Simulation summary

r2SCAN meta-GGA gives HfZr2N2S in P63/mmc a formation energy of -1.84 eV atom⁻¹.

r²SCAN+rVV10 predicts that K<sub>8</sub>Mg<sub>8</sub>RhBi<sub>7</sub> intermetallic in P4mm has a mass per unit volume of 4.47 g/cm3 and an energy of cohesion of 2.40 eV atom⁻¹.

r2SCAN meta-GGA predicts that NaMg<sub>4</sub>Nb<sub>4</sub>WRu<sub>2</sub> in P4/mmm has a Wulff-averaged surface energy of 0.85 J m-2, a surface area fraction of the dominant form on the equilibrium crystal shape of 65 %, a particle flatness (Wulff model) of 3.53, an elongation of the Wulff polyhedron of 1, a sphericity of the equilibrium crystal shape of 0.70 and a formation energy of a 5 nm nanoparticle of 0.057 eV atom⁻¹.

r²SCAN+rVV10 predicts that the (0001) surface of MoSeS in P-3m1 has an ionisation energy of 6.02 eV.

G0W0@r²SCAN (with r²SCAN's spin-orbit coupling added) predicts that Ba<sub>6</sub>V<sub>12</sub>O<sub>35</sub>(O<sub>2</sub>) in P1 has a theoretical E<sub>g</sub>^dir (G0W0+SOC) of 5.07 eV and a theoretical minimum direct gap minus fundamental gap from G0W0 with spin-orbit coupling of 0.02 eV.

r2SCAN meta-GGA predicts that a neutral Nd monovacancy (V<sub>Nd</sub>) in calcium neodymium osmium silicide (CaNd<sub>2</sub>Os<sub>3</sub>Si<sub>9</sub>) in Cmmm (remark: 4f moments left out) has a change in net spin moment caused by a single vacancy of 0.00 μB.

r²SCAN+rVV10 gives UO<sub>2</sub>(SO<sub>4</sub>) (uranyl sulphate) in C2/m an E<sub>exfol</sub> of 14.5 meV/Å^2 and an exfoliation energy E<sub>exf</sub> (dispersion term omitted) of 2.2 meV/Å^2.

r2SCAN meta-GGA predicts that Y<sub>12</sub>Co<sub>5</sub>Al intermetallic in Immm has a formation energy of -0.13 eV atom⁻¹.

r²SCAN+rVV10 predicts that cadmium zinc oxide (CdZn<sub>3</sub>O<sub>4</sub>) in I-42m has a formation energy of -1.53 eV atom⁻¹.

evGW0 from r²SCAN predicts that ZnSnF<sub>6</sub> (zinc hexafluorostannate) in R-3 has an evGW0 direct band gap of 9.06 eV.

r²SCAN+rVV10 predicts that Cs<sub>2</sub>Pt(TeO<sub>3</sub>)Cl<sub>2</sub> in P-1 has a magnetic moment of 0.00 Bohr magnetons per atom.

r2SCAN meta-GGA predicts that Ti2MoReRh2C3 in P63mc has a bulk elastic modulus of 276 GPa.

r2SCAN meta-GGA gives the (110) surface of Rh<sub>2</sub>InAl intermetallic in Fm-3m (remark: on (110), with the saddle 0.59 eV below the gas) a r2SCAN H<sub>2</sub>(g) dissociative chemisorption barrier of 0 eV.

r2SCAN meta-GGA predicts that the (0001) surface of Hf5N6 in P-3m1 has a H<sub>2</sub>O adsorption energy ΔE<sub>ads</sub> in the molecular state from r2SCAN of -0.49 eV.

r2SCAN meta-GGA predicts that nickel aluminum selenide (Ni<sub>2</sub>Al<sub>4</sub>Se) in R-3m (remark: the magnetic order is undecided) has a magnetic moment of 0.00 Bohr magnetons per atom.

r2SCAN meta-GGA predicts that cerium iridium boride (CeIr<sub>3</sub>B) in Cm has an atomic volume of 15.4 Å³ per atom.

HSEsol gives La<sub>3</sub>MnW<sub>5</sub>ReO<sub>24</sub> in P1 a theoretical smallest direct gap of 3.58 eV, a mass per unit volume of 6.65 g/cm3 and a formation energy with respect to competing phases of 44 meV/atom.

r²SCAN+rVV10 predicts that Ag<sub>2</sub>S (disilver sulfide) in I4<sub>1</sub>32 has a magnetic moment of 0.00 Bohr magnetons per atom.

r2SCAN meta-GGA predicts that the (010) surface of Y2PdSe in Cmcm has a surface formation energy of 0.53 J m-2.

HSE06 hybrid DFT predicts that Bi<sub>8</sub>In<sub>3</sub>IrTa<sub>3</sub>SbO<sub>28</sub> in P1 has a theoretical bandgap of 2.26 eV.

r2SCAN meta-GGA gives the (311) surface of ScCo2Al in Fm-3m a WF of 3.49 eV.

r²SCAN+rVV10 gives Au<sub>8</sub>WTcSb<sub>6</sub>F<sub>48</sub> in P-1 a formation energy of -1.99 eV atom⁻¹.

r2SCAN meta-GGA gives yttrium zirconium nitride (Y<sub>8</sub>ZrN<sub>11</sub>) in P4mm a mass per unit volume of 5.33 g/cm3, a formation energy with respect to competing phases of 95 meV/atom, an energy of cohesion of 6.26 eV atom⁻¹ and a density of states at the Fermi level of 0.10 per eV per atom.

HSE06 hybrid DFT gives SrAlAsTe in Pca2<sub>1</sub> a theoretical bandgap of 2.07 eV.

HSE06 hybrid DFT gives magnesium gallium nitride (MgGa<sub>2</sub>N<sub>2</sub>) in P3m1 a theoretical bandgap of 2.11 eV.

r²SCANh gives Sr<sub>23</sub>CuW<sub>7</sub>ReO<sub>48</sub> in P-1 a magnetic moment of 0.00 Bohr magnetons per atom.

HSE06 hybrid DFT gives In7Ga8Al16IrO48 in P2 a formation energy of -2.34 eV atom⁻¹.

r2SCAN meta-GGA gives zirconium mercury carbide (Zr<sub>6</sub>Hg<sub>6</sub>C<sub>5</sub>) in P-6m2 a magnetic moment of 0.00 Bohr magnetons per atom.

HSE06 hybrid DFT gives scandium aluminum oxide (Sc<sub>3</sub>AlO<sub>6</sub>) in R-3 a formation energy of -3.59 eV atom⁻¹.

r²SCAN+U+rVV10 predicts that CuSO<sub>4</sub> (cupric sulfate) in P-1 has an atomic volume of 11.8 Å³ per atom. As measured, CuSO4 (Pnma) has a volume of 11.36 Å³/atom (diffraction).

r2SCAN meta-GGA predicts that scandium hafnium germanide (Sc<sub>3</sub>Hf<sub>2</sub>Ge<sub>3</sub>) in P6<sub>3</sub>/mcm has an atomic volume of 19.7 Å³ per atom.

r²SCAN+rVV10 gives K<sub>4</sub>IrCuSn<sub>9</sub> intermetallic in I4mm a mass per unit volume of 4.84 g/cm3, a formation energy with respect to competing phases of 82 meV/atom and an energy of cohesion of 3.30 eV atom⁻¹.